r2SCAN gives PdNi2InSb (P3m1) (at 10 GPa) a volume per atom of 15.3 Å3/atom.

PBEsol gives Ca₃SiO (#74) a volume per atom of 20.3 Å3/atom. Experiment gives Ca3SiO (Pnma) a volume of 20.98 Å³/atom (diffraction).

PBEsol predicts that Nb₆WAl (#200) has a volume per atom of 17.1 Å3/atom.

MACE-MPA-0 (machine-learned potential) predicts that Ta3W5 (P4/mmm) has a volume per atom of 16.8 Å3/atom.

r2SCAN gives Sc₄La₃BiO₁₂ (#1) (-1% biaxial strain parallel to (001)) a volume per atom of 13.3 Å3/atom.

LDA predicts that rock-salt lithium bromide (#225) has a volume per atom of 18.7 Å3/atom. As measured, it has a volume of 20.81 Å³/atom (diffraction).

PBEsol predicts that hafnium dioxide (HfO₂) (#29) has a volume per atom of 11.0 Å3/atom. Measurements on HfO2 (P21/c) find a volume of 11.53 Å³/atom (diffraction).

AM05 predicts that PdPtAgIn (I4/mmm) has a volume per atom of 16.5 Å3/atom.